Task: estimate the DFT (r2SCAN) result for TaC (Cmcm) (on the lattice of TaB).
Answer: density of states within about 0.2 eV of the Fermi energy 0.478 states/eV per atom and Fermi velocity averaged over the Fermi surface 6.575 10⁵ m/s

Q: What does DFT-PBEsol give for CsPbO$_{6}$I (P312)?
A: The ΔH$_{f}$ is -0.88 eV per atom.

Q: What does DFT (r2SCAN) give for Mg$_{2}$Cu$_{3}$S$_{4}$Te (R3m)?
A: The a is 3.839 Å, the length of lattice vector c is 49.19 Å, the crystallographic density D$_{x}$ is 3.928 g/cm3, the ⟨d$_{NN}$⟩ is 2.340 Å, the minimum first-shell distance around Te is 2.733 Å and the longest Te–X distance (X = first-shell neighbor) is 2.878 Å.

Task: estimate the SevenNet-l3i5 (machine-learned potential) result for BeAgVO$_{4}$ (I$\bar{4}$).
Answer: B$_{0}$ 62 GPa

Task: estimate the r2SCAN-L result for ordered Zr$_{2}$BSn$_{0.5}$Ge$_{0.5}$ (P$\bar{6}$m2) (on the lattice of Nb4B2SnGe).
Answer: density of states within about 0.2 eV of the Fermi energy 0.401 states/eV per atom

Q: What does MACE-MPA-0 (machine-learned potential) give for Ni$_{5}$Al (Cmmm) (-4.5% uniaxial strain along [001])?
A: The lowest zone-centre optic mode frequency (negative when imaginary) is 149.1 cm⁻¹.

Q: What does DFT (r2SCAN) give for NaLi$_{2}$BiCl$_{6}$ (R3) (remark: without LO-TO splitting)?
A: The ω$_{max}$(Γ) is 272 cm⁻¹.

Q: What does DFT-PBEsol give for Sc$_{3}$RuAg$_{2}$ (P4/mmm) (+1% uniaxial strain along [001]) (remark: without LO-TO splitting)?
A: The ω$_{max}$(Γ) is 288 cm⁻¹.

Q: What does PET-OMAD-S (machine-learned potential) give for MgCdZnS3 (Cm)?
A: The lowest zone-centre optic mode frequency (negative when imaginary) is 62.84 cm⁻¹, the lattice thermal conductivity at 300 K, averaged over x, y and z is 9.048 W/mK and the direction-averaged lattice contribution to the thermal conductivity at 300 K with every element isotopically pure is 9.294 W/mK.

Q: What does mBEEF give for L12 CrPd$_{3}$ (Pm$\bar{3}$m) (remark: not the ground state)?
A: The magnetic moment is 0.80 μB per atom.

Task: estimate the PBEsol+DMFT result for NiRe$_{2}$O$_{8}$ (P$\bar{3}$m1) (+3% biaxial strain in the (0001) plane, other dimensions held).
Answer: long-time d-shell moment in the paramagnet (maximum over sites) 1.841 μ_B and largest instantaneous d-electron local moment 1.895 μ_B

Task: estimate the DFT-PBEsol result for Ta$_{2}$CrTiMn$_{2}$ (C2/m) (remark: without LO-TO splitting).
Answer: ω$_{max}$(Γ) 419 cm⁻¹

Q: What does DFT (r2SCAN) give for Ga3AlP2As2 (P3m1)?
A: The atomic volume is 21.5 Å³ per atom.

Task: estimate the DFT (r2SCAN) result for CaCo$_{2}$SiPb (I4mm).
Answer: atomic volume 17.9 Å³ per atom

Task: estimate the hybrid DFT (HSE06) result for monoclinic Ba$_{2}$BiTaO$_{6}$.
Answer: atomic volume 15.7 Å³ per atom

Q: What does PET-MAD-S 1.6+D3(BJ) (machine-learned potential) give for Al$_{2}$O$_{3}$ (R3m) (-1.2% biaxial strain in the (10-10) plane)?
A: The atomic volume is 8.9 Å³ per atom.
In experiments on unstrained Al2O3 (R-3c), the volume is 8.47 Å³/atom (diffraction).